First-principles data

## Pb4S2SeTe [R3m], R3m ordering, 10% unlike pairs
SevenNet-0 (machine-learned potential) results
transverse speed of sound in a polycrystal: 1.626 km/s
elastic Debye temperature: 174.4 K

## YBi2Cu3O6 [C2/m]
DFT-r2SCAN results
lattice constant a: 6.306 Å
lattice constant b: 10.92 Å
lattice constant c: 6.136 Å
density: 6.638 g/cm³
mean distance to the nearest neighbour: 1.949 Å
β of the conventional cell: 110.1 °

## ScBiS2 [C2/c]
DFT-HSE06 results
calculated band gap: 0.00 eV

## CdHgSSe [P3m1]
Stillinger-Weber (force field) results
elastic constant C44: 25.11 GPa
Poisson's ratio (Hill average): 0.297
longitudinal speed of sound in a polycrystal: 3.801 km/s
transverse speed of sound in a polycrystal: 2.042 km/s
elastic Debye temperature: 228.1 K

## hexagonal LiO [P63/mmc], uniaxial strain ∥ [1-100]: -0.75%
DFT-HSE06 results
calculated band gap: 4.61 eV
experiment: unstrained LiO (P63/mmc): optical gap 3.0 eV (powder, 295 K, UV/Vis diffuse reflectance)

## rutile NbO2 [P42/mnm]
PBEsol+DMFT results
largest lasting moment of a d shell in the paramagnet: 0.151 μB
largest instantaneous moment of a d shell: 1.437 μB
mass enhancement of the quasiparticles: 1.176

## CdSnZn2O4 [Pmm2]
DFT-PBEsol results
volume: 15.9 Å³ per atom

## Mn2C [Pnnm], spiral magnetic structure, 90° turn angle
DFT-PBEsol results
net moment: 0.00 μB per atom

## LaOsSbO6 [P312]
CHGNet 0.3.0 (machine-learned potential) results
elastic constant C44: 27.86 GPa
Poisson's ratio (Hill average): 0.379
longitudinal speed of sound in a polycrystal: 4.215 km/s
transverse speed of sound in a polycrystal: 1.858 km/s
elastic Debye temperature: 257.6 K

## SrBi3Fe3TiO12 [R3]
DFT-r2SCAN results
net moment: 0.75 μB per atom

## In5As3S3 [Pmm2], +3.6% biaxial strain in the (010) plane, other dimensions held
DFT-r2SCAN results
energy relative to the unstrained cell: 19.46 meV/atom
mean in-plane stress, positive in tension: 2.900 GPa

## SrLiAs [P63/mmc]
DFT-r2SCAN results
shear modulus (Hill average): 36.32 GPa
Young's modulus (Hill average): 85.10 GPa
elastic constant C11: 100.5 GPa
elastic constant C12: 18.11 GPa
elastic constant C13: 21.77 GPa

## MgIn2P2 [P63/mmc]
DFT-PBEsol results
remark: without LO-TO splitting
top optical phonon: 286 cm⁻¹

## Ti3Ru2Ir [I4/mmm], +1.2% biaxial strain in the (001) plane
CHGNet 0.3.0 (machine-learned potential) results
energy relative to the unstrained cell: 1.369 meV/atom
mean in-plane stress, positive in tension: 1.226 GPa

## CdSnAsSb [Cc], uniaxial strain ∥ [001]: +2%
mBJ results
remark: doubtful: the gap is so narrow that the bands may be crossed or inverted
calculated smallest direct gap: 0.115 eV

## USb2 [Pnma]
DFT-PBEsol results
longitudinal speed of sound in a polycrystal: 3.579 km/s
transverse speed of sound in a polycrystal: 1.950 km/s
elastic Debye temperature: 218.6 K

## FePt2Ag [P4/mmm]
DFT-PBEsol results
volume: 14.6 Å³ per atom

## Hf4Pt4TlInSb2 [I-4]
DFT-PBEsol results
remark: doubtful
mean electron mass: 0.73 electron masses

## VSn4S6Se4 [P3m1]
r2SCAN+D3(BJ) results
net moment: 0.07 μB per atom

## K5PtCuO2 [P4/mmm]
DFT-r2SCAN results
shear modulus (Hill average): 13.02 GPa
Young's modulus (Hill average): 33.08 GPa
elastic constant C11: 50.65 GPa
elastic constant C12: 5.45 GPa
elastic constant C13: 8.25 GPa
elastic constant C33: 74.67 GPa

## C4H16Cl6N2Pt [Immm], uniaxial strain ∥ [100]: -0.8%
rVV10 results
remark: doubtful
hole mass (harmonic mean over directions): 4.815 m_e

## In3Te4 [R-3m], -1.5% uniaxial strain along [0001]
vdW-DF results
calculated band gap: 0.00 eV

## RuCo3Ag [R3m]
DFT-r2SCAN results
lattice constant a: 2.633 Å
lattice constant c: 32.31 Å
density: 9.905 g/cm³
mean distance to the nearest neighbour: 2.518 Å
shortest distance from Co to its first shell of neighbours: 2.442 Å
longest distance from Co to its first shell of neighbours: 2.767 Å

## CoPSe [P21/c]
DFT-PBEsol results
volume: 14.4 Å³ per atom

## RuCoNi2Si8 [R-3m], at 3 GPa
DFT-PBEsol results
density of states within about 0.4 eV of the Fermi level: 0.263 states/eV per atom

## SeO2 [C2/c]
r2SCAN+D3(BJ) results
energy of formation: -0.68 eV per atom
experiment: SeO2 (P42/mbc): formation enthalpy -225 kJ/mol (298 K)

## WMo2VO8 [P2/m]
PET-MAD-S 1.6 (machine-learned potential) results
volume: 10.6 Å³ per atom

## MoMnAs [P-43m], uniaxial strain ∥ [110]: +0.75%
DFT-HSE06 results
volume: 15.0 Å³ per atom

## CaAuGa [Pnma], [001], [100] shear strain component = +5.4%
DFT-r2SCAN results
density of states within about 0.4 eV of the Fermi level: 0.451 states/eV per atom
energy relative to the unstrained cell: 4.497 meV/atom
shear stress: 1.223 GPa

## LiHgPS4 [I-4]
DFT-PBEsol results
volume: 23.2 Å³ per atom

## LuBiH2O2S2 [Pm]
DFT-HSE06 results
density: 6.180 g/cm³
mean distance to the nearest neighbour: 1.750 Å
lattice constant a: 5.553 Å
lattice constant b: 3.874 Å
lattice constant c: 6.590 Å
β of the conventional cell: 114.0 °

## Sr3Zn2Sn2 [Immm], biaxially strained by +1.5% in the (001) plane
DFT-r2SCAN results
lattice constant a: 4.670 Å
lattice constant b: 4.960 Å
lattice constant c: 19.13 Å
density: 4.729 g/cm³
mean distance to the nearest neighbour: 2.947 Å
shortest distance from Zn to its first shell of neighbours: 2.473 Å